First-principles data

ZnSe (zinc selenide) (#186), on the lattice of ZnS; HSE06@PBE; theoretical smallest direct gap 3.155 eV; vs measured: unstrained ZnSe (F-43m): band gap 2.58 eV (298 K)
In$_{3}$AlO$_{6}$ (#146), +1.5% uniaxial strain along [1-100]; SevenNet-0 (machine-learned potential); volume 12.1 Å³/atom
LiNiOS (#160), at 8 GPa; PET-OMat-S (machine-learned potential) (remark: doubtful: it relaxed to a cell whose proportions differ from the given one's by over 8%); volume 10.9 Å³/atom
InScF6 (P-3m1); PBE; mean electron effective mass 0.61 m_e
Mo$_{2}$Se$_{3}$Te (#156), -2% biaxial strain in the (0001) plane; HSE06; theoretical smallest direct gap 1.659 eV; vs measured: Mo2Se3Te (alloy, P63/mmc): optical gap 1.42 eV (1 layer, photoluminescence peak)
WHfS$_{4}$ (#156); rev-vdW-DF2; formation energy -1.12 eV/atom
zinc blende tin carbide (#216), +1.6% uniaxial strain along [110]; BLYP; energy relative to the unstrained cell 2.640 meV/atom; uniaxial stress, positive in tension 2.887 GPa
Pb$_{2}$ZrTiO$_{6}$ (PZT 50/50) (#25), +1% biaxial strain in the (010) plane; LDA+U; energy relative to the unstrained cell 2.037 meV/atom; mean in-plane stress, positive in tension 2.403 GPa
CrGaS$_{2}$Cl$_{2}$, atomically thin sheet, on the lattice of CrGaS2Br2; RPBE; electron affinity 6.13 eV
CsCuCl3 (C2221), -0.5% biaxial strain in the (001) plane; BLYP+D3 (remark: doubtful: the gap is so narrow that the bands may be inverted); mean electron effective mass 3.14 m_e
Na$_{6}$LiAgS$_{4}$ (#12), -1% biaxial strain in the (010) plane; HSE06@PBE; theoretical band gap 3.46 eV
PbTe (lead telluride) (#194); PW91; volume 43.4 Å³/atom; vs measured: PbTe (Fm-3m): volume 33.61 Å³/atom (298 K, diffraction)